First-principles data

Within PET-OMat-S (machine-learned potential), ScVAlAs in Pm is found to have a volume per atom of 17.0 A^3/atom. fluorite-type copper dialuminide was studied in EAM (force field), where its volume per atom equals 17.0 A^3/atom. In experiments on CuAl2 (I4/mcm), the volume is 14.96 Å³/atom (diffraction). Within PBEsol, lanthanum fluoride sulfide in P4/nmm is found to have a volume per atom of 18.4 A^3/atom. Measurements on it find a volume of 18.96 Å³/atom (diffraction). Within PBEsol, Co1 Ru1 Si2 in P21 (-3% biaxial strain in the (001) plane) is found to have a volume per atom of 11.5 A^3/atom.